DFT results

At the DFT (LDA) level, Hf3Ag in P4/mmm (remark: without LO-TO splitting) shows a highest zone-center phonon of 162 cm⁻¹. According to HLE16, RbTlS$_5$ in Cm has a calculated smallest direct gap of 2.182 eV. According to DD-r2SCANH+SOC, 2H-YCuO2 in P63/mmc (+3.6% shear strain between [11-20] and [1-100]) has a calculated smallest direct gap of 4.642 eV. According to DFT-HSE06, Ba2Y2O5 in C2/m (-4.5% uniaxial strain along [100]) has a calculated band gap of 4.2 eV. According to DFT-HSE06, CaNi$_4$GeP$_2$ in P4/mmm (remark: without LO-TO splitting) has a highest zone-center phonon of 386 cm⁻¹. According to RS-DDH, Cd2HgBe2Se5 in R3m has a calculated band gap of 1.4 eV. At the rMS-RPBEl level, Rb$_2$HOBr in P2$_1$/m shows a volume of 31 Å³ per atom. At the PET-OMat-S (machine-learned potential) level, YTlSnI6 in P312 (remark: without LO-TO splitting) shows a highest zone-center phonon of 153 cm⁻¹. At the DFT-PBEsol level, In$_3$Ga$_3$N$_4$As$_2$ in P3m1 (remark: without LO-TO splitting) shows a highest zone-center phonon of 610 cm⁻¹. At the HSE12s+SOC level, ScPdZnSn in F$\bar{4}$3m shows a volume of 18 Å³ per atom. According to DFT-PBEsol, TiPb in Cmcm has a lowest optical phonon at the zone centre (negative if imaginary) of 36.02 cm⁻¹. According to DFT-r2SCAN, Ag$_4$S$_3$O$_3$ in P1 (+2% biaxial strain in the (100) plane, other dimensions held) (remark: without LO-TO splitting) has a highest zone-center phonon of 512 cm⁻¹. According to PBEsol+DMFT, Mn2SnS4 in Cmmm has a largest lasting moment of a d shell in the paramagnet of 4.783 μB and a largest instantaneous moment of a d shell of 4.806 μB. According to DFT-HSE06, Rb$_2$Zn$_2$OSe$_2$ in C2/m (-1% uniaxial strain along [100]) has a calculated band gap of 3.1 eV. Measurements on unstrained ZnS (F-43m) find a volume of 19.09 Å³/atom (diffraction). At the PET-MAD-S 1.6 (machine-learned potential) level, zincblende ZnS (-2% biaxial strain in the (110) plane) shows a volume of 19 Å³ per atom. According to HSE12, Mg$_4$Hg$_2$Se$_4$TeS in Cm has a calculated smallest direct gap of 1.661 eV. At the DFT-PBEsol level, Hf3TaC4 in Cmmm shows a volume of 12 Å³ per atom. At the SCAN level, WMoPtNi in Pmmm shows a density of states within about 0.2 eV of the Fermi level of 0.810 states/eV per atom and a mean Fermi velocity of 3.514 10⁵ m/s. According to PET-MAD-S 1.6 (machine-learned potential), Ba$_6$SrCa$_2$Zn$_3$ in Cmm2 (-1.5% biaxial strain in the (001) plane) has a lowest optical phonon at the zone centre (negative if imaginary) of 36.52 cm⁻¹. At the PET-MAD-S 1.6 (machine-learned potential) level, LaAg$_2$Al$_2$ in I4/mmm (-1.5% biaxial strain in the (110) plane) (remark: doubtful: it relaxed to a cell whose proportions differ from the given one's by over 8%) shows a volume of 21 Å³ per atom. According to PET-OMat-S (machine-learned potential), Ga2AlPAs2 in P3m1 has an elastic constant C44 of 36.20 GPa, a Poisson's ratio (Hill average) of 0.242, a Vickers hardness (empirical estimate) of 6.246 GPa, a longitudinal speed of sound in a polycrystal of 5.362 km/s, a transverse speed of sound in a polycrystal of 3.127 km/s and an elastic Debye temperature of 364.6 K. According to SevenNet-0 (machine-learned potential), MgAl$_2$GeN$_4$ in I$\bar{4}$2m (+3% biaxial strain in the (100) plane, other dimensions held) has an energy relative to the unstrained cell of 22.65 meV/atom and a mean in-plane stress, positive in tension of 10.14 GPa. According to DFT-PBEsol, Ti$_2$FeH$_2$ in I4/mmm has a density of states within about 0.2 eV of the Fermi level of 0.281 states/eV per atom. According to HISS, Ti$_4$NiCu in P4/mmm has a calculated band gap of 0.0 eV. At the SevenNet-l3i5 (machine-learned potential) level, Ti$_2$NbRh$_3$ in P4/mmm shows a volume of 15 Å³ per atom. At the GAM level, δ-Al$_3$Ni$_2$ shows a volume of 14 Å³ per atom. At the GAM level, Nb$_2$AgC in R$\bar{3}$m shows a calculated band gap of 0.0 eV. At the PET-OMat-S (machine-learned potential) level, W$_2$CuNi in P4/mmm shows a shear modulus (Hill average) of 74.10 GPa, a Young's modulus (Hill average) of 200.3 GPa, an elastic constant C11 of 278.1 GPa, an elastic constant C12 of 233.3 GPa, an elastic constant C13 of 194.9 GPa and an elastic constant C33 of 247.6 GPa. At the DFT-PBEsol level, KNa$_2$P in Pmmn (+1.5% biaxial strain in the (001) plane, other dimensions held) shows a lowest optical phonon at the zone centre (negative if imaginary) of 47.78 cm⁻¹. At the DFT-PBEsol level, TiPtHg in P4/nmm (+2.4% shear strain between [100] and [001]) shows a density of states within about 0.2 eV of the Fermi level of 0.915 states/eV per atom, an energy relative to the unstrained cell of 1.449 meV/atom and a shear stress of 1.132 GPa. According to SevenNet-0 (machine-learned potential), Ni$_5$Pb in R32 (remark: without LO-TO splitting) has a highest zone-center phonon of 238 cm⁻¹. According to PET-MAD-S 1.6 (machine-learned potential), ZrNbSb in I4/mmm (-1% biaxial strain in the (100) plane) (remark: without LO-TO splitting) has a highest zone-center phonon of 219 cm⁻¹.